Calculated properties

DFT (r2SCAN) predicts that La4SbP2Se (P2/m) has a cell volume per atom of 29.8 Å³/atom.
DFT-PBEsol predicts that Ag2CdSnSe4 (Fmm2) has a cell volume per atom of 27.2 Å³/atom.
MACE-MPA-0 (machine-learned potential) gives Cs2LaInI6 (P4/mmm) a cell volume per atom of 56.3 Å³/atom.
DFT-PBEsol gives PdAg2Se (Cmcm) (-0.75% biaxial strain in the (001) plane) a cell volume per atom of 17.5 Å³/atom.
DFT (LDA) predicts that HfIr (P4/mmm) has a cell volume per atom of 16.5 Å³/atom.
DFT-PBEsol predicts that PbMgSn3Se2Te3 (Amm2) (-0.5% biaxial strain in the (001) plane) has a cell volume per atom of 28.4 Å³/atom.
r²SCAN+rVV10 gives PbBi2Te2Se2 (P2/m) (-1.5% uniaxial strain along [100]) a cell volume per atom of 31.9 Å³/atom.
DFT-PBEsol predicts that CuHg2AlSe4 (Cm) (+2% uniaxial strain along [001]) has a cell volume per atom of 25.1 Å³/atom.
MACE-MPA-0 (machine-learned potential) predicts that CaAuAs (P-6m2) has a cell volume per atom of 23.0 Å³/atom.
PET-OMat-S (machine-learned potential) gives BeHg3SeTe3 (Amm2) a cell volume per atom of 31.4 Å³/atom.
DFT (LDA) predicts that Sc2FeAlC (P4/mmm) (at 12 GPa) has a cell volume per atom of 13.3 Å³/atom.
PET-OMat-S (machine-learned potential) gives TiMnIrRu (P-43m) a cell volume per atom of 14.4 Å³/atom.
r²SCAN+rVV10 predicts that Li2MoTe4 (I-42m) (at 3 GPa) has a cell volume per atom of 28.1 Å³/atom.
PET-OMat-S (machine-learned potential) predicts that SrB6 (Pm-3m) (-2.25% uniaxial strain along [110]) has a cell volume per atom of 10.4 Å³/atom.
DFT-PBEsol predicts that Li4Co3IrTe8 (R-3m) has a cell volume per atom of 25.2 Å³/atom.
DFT (r2SCAN) gives Rh3Ni2 (R-3m) a cell volume per atom of 12.7 Å³/atom.
rev-vdW-DF2 gives PdGa (Pm-3m) a cell volume per atom of 15.0 Å³/atom. In the lab, PdGa (P213) shows a volume of 14.68 Å³/atom (295 K, diffraction).
r²SCAN+SOC gives MoAl2 (P6422) a cell volume per atom of 15.2 Å³/atom.
DFT (r2SCAN) gives YIrIn (C2/m) a cell volume per atom of 22.2 Å³/atom.
DFT (LDA) gives C52H46S4 (P-1) a cell volume per atom of 9.6 Å³/atom.
DFT (r2SCAN) predicts that ScRhPtSn (I-4m2) (+3% biaxial strain in the (110) plane) has a cell volume per atom of 17.7 Å³/atom.
PET-OMat-S (machine-learned potential) predicts that CrHg3 (I4/mmm) (remark: not the ground state) has a cell volume per atom of 21.8 Å³/atom.
MACE-MPA-0 (machine-learned potential) predicts that Hf4MoN3 (P63/mmc) has a cell volume per atom of 13.5 Å³/atom.
PET-OMat-S (machine-learned potential) predicts that MgCo2BiO6 (R3) (at 4 GPa) has a cell volume per atom of 10.1 Å³/atom.